Computed values

Compound & Symmetry & Case & lab value & Theory & Remark & Result \\
\hline
SrCuSe2 & Cmcm, orthorhombic & +2.4% biaxial strain parallel to (001), zero out-of-plane strain & - & r2SCAN meta-GGA & - & average DOS within approximately ±0.2 eV of the Fermi level 0.140 states/eV per atom; E_strain 8.717 meV per atom; direction-averaged in-plane stress σip (positive for tension) 2.162 GPa \\
C12O12Ru4S4 & I-43m, cubic & - & - & GW (G₀W₀@PBE) & - & computed electronic band gap 4.25 eV \\
SbSBr (antimony sulfobromide) & P3m1, trigonal & - & SbSBr (Pnma): optical gap 2.22 eV (optical absorption) & TM & - & computed electronic band gap 1.35 eV \\
anatase (titanium dioxide) & - & [001], [110] shear strain component = +1.5% & unstrained TiO2 (anatase, I41/amd): smallest direct gap 3.98 eV (experiment quoted from earlier work) & DFT-LDA & - & computed smallest direct gap 2.411 eV \\
Ru8Ge & I4/mmm, tetragonal & - & - & SevenNet-l3i5 (machine-learned potential) & - & bulk modulus B 289 GPa \\
Fe2CoMn3Ni2 & R3m & - & - & DFT (PBEsol) & doubtful & net spin moment 0.35 μB/atom \\
Na2HgMnCl6 & R3, rhombohedral & nonmagnetic calculation & - & r2SCAN meta-GGA & - & total energy relative to the ferromagnetically initialized calculation 3507 meV per Mn atom \\
W3Pt & Pm-3n, cubic & - & - & DFT (PBEsol) & - & polycrystalline Poisson's ratio ν (Hill average) 0.344; longitudinal wave speed cL in a polycrystal 4.871 km/s; speed of sound (shear waves, polycrystal) 2.373 km/s; Debye temperature ΘD from the average sound velocity 318.1 K \\